Crystal  Symmetry  Case  expt.  Method  Remark  Result
ordered AlP0.5As0.5  P-4m2, #115  +5.4% shear strain between [100] and [001]  -  DFT (PBE)  -  lowest q = 0 optical phonon frequency ν_opt (minus sign if imaginary) 120.4 cm⁻¹
Nb3VC2  P3m1, #156  +1.2% shear strain between [0001] and [11-20]  -  DFT (PBE)  -  E(ε) − E(0) -0.202 meV/atom; shear stress component 0.042 GPa
ordered Na0.5Li0.5S  P3m1, #156  P3m1 order with 75% unlike pairs  -  DFT (PBE)  -  mean atomic volume 20 A^3/atom
WSSe  -  sheet  -  DFT (LDA)  -  CBM depth below vacuum 3.9 eV
Cs2CoSiO4  Cmc2_1, #36  spins alternating (001) planes  Cs2CoSiO4 (Cmc21): volume 18.46 Å³/atom (diffraction)  DFT (PBEsol)  -  mean atomic volume 18 A^3/atom
CoPd2NiGe4  Pm  at 9 GPa  -  DFT (r2SCAN)  -  D(E) averaged from about 0.2 eV below to about 0.2 eV above EF 0.267 states/eV per atom
Tl2CdGeTe4  I-42m, #121  -  volume 31.08 Å³/atom (175 K, diffraction)  PET-OMat-S (machine-learned potential)  -  mean atomic volume 34 A^3/atom
CoFe  Fd-3m, #227  -  -  WC  doubtful: it includes the strain energy of another functional's geometry  formation enthalpy 0.1 eV atom⁻¹
Si2CGe  P3m1, #156  -1.5% biaxial strain in the (0001) plane  -  DFT (PBE)  -  unit-cell edge length a 3.420 angstrom; lattice parameter c 17.89 angstrom; ρ 3.873 g cm⁻³; nearest-neighbor distance averaged over all atoms 2.055 angstrom; shortest Ge–X distance (X in the first shell) 2.268 angstrom; d_max from Ge to its first coordination shell 2.403 angstrom
ordered Sn0.1Si0.9  I-4m2, #119  -  -  GFN1-xTB (tight binding)  -  harmonic average of the effective mass of holes over crystal directions 0.250 m₀; modulus of rigidity (Hill average) 40.18 GPa; E_VRH 103.6 GPa; elastic stiffness coefficient c11 143.2 GPa; elastic stiffness coefficient c12 38.93 GPa
LiSbS2  P3m1, #156  -  -  MACE-MPA-0 (machine-learned potential)  -  elastic stiffness coefficient c11 39.80 GPa; elastic stiffness coefficient c12 45.20 GPa; elastic stiffness coefficient c13 20.81 GPa; elastic stiffness coefficient c33 40.03 GPa; elastic stiffness coefficient c44 11.48 GPa
VO2  Fm-3m  -  VO2 (monoclinic, P21/c): formation enthalpy -713.8 kJ/mol (298 K)  DFT (PBEsol)  -  formation enthalpy -2.2 eV atom⁻¹
hexagonal LiZnSb  P6_3mc, #186  -  -  PET-OMAD-S (machine-learned potential)  -  lowest q = 0 optical phonon frequency ν_opt (minus sign if imaginary) 60.39 cm⁻¹
K  Im-3m, #229  -  bulk modulus 3.2 GPa (bcc, 298 K)  r2SCAN+D4  -  bulk elastic modulus 4 GPa
PbVO3  P4mm  -  volume 13.45 Å³/atom (90 K, diffraction)  DFT (PBEsol)  -  mean atomic volume 13 A^3/atom
Tb3NiAlS7  P63  -  -  DFT (PBE)  -  unit-cell edge length a 9.581 angstrom; lattice parameter c 6.173 angstrom